| compound | space group | case | measured | theory | result |
|---|---|---|---|---|---|
| manganese ruthenium arsenide (MnRuAs) | Pnma | - | MnRuAs (P-62m): volume = 14.76 Å³/atom (diffraction) | r2SCAN | atomic volume 15.0 Å³ per atom |
| calcium gold arsenide (Ca$_{2}$AuAs) | Fm$\bar{3}$m | - | - | HSE06 | theoretical E$_{gap}$ 0.38 eV |
| zinc indium gallium sulfide (ZnInGaS$_{4}$) | I$\bar{4}$ | temperature: 300, doping: 19 | - | scattering in proportion to the density of states in r2SCAN | n-type Seebeck coefficient S (10¹⁹ cm⁻³, 300 K, DOS-proportional scattering) -93 μV K⁻¹; thermoelectric power for 10¹⁹ holes/cm³ at room temperature in the DOS scattering model 432 μV K⁻¹ |
| Rb$_{2}$K(TeO$_{3}$)F | Cm | - | - | HSE06 | theoretical E$_{gap}$ 5.24 eV |
| copper gold niobium selenide (Cu$_{2}$AuNbSe$_{4}$) | P$\bar{4}$2m | temperature: 300 | - | Boltzmann equation in PET-OMAD (on a structure that the potential relaxed and DFT didn't) | direction-averaged lattice thermal conductivity at room temperature from the phonon BTE with a machine-learning interatomic potential 1.68 W/m·K |
| platinum mercury arsenide (Pt$_{5}$HgAs) | P4/mmm | - | - | r2SCAN | mass per unit volume 17.93 g cm⁻³; energy above the convex hull of competing phases 23 meV atom⁻¹; E$_{coh}$ 4.67 eV/atom; electronic DOS g(E$_{F}$) 0.39 per eV per atom |
| Sr-Sn compound SrSn$_{2}$ | P6$_{3}$mc | - | - | r2SCAN | atomic volume 33.9 Å³ per atom |
| TlPt2S3 | P-3m1 | - | - | r2SCAN, of the electrons alone, at long wavelengths | index of refraction (n) 3.500; birefringence 0.389 |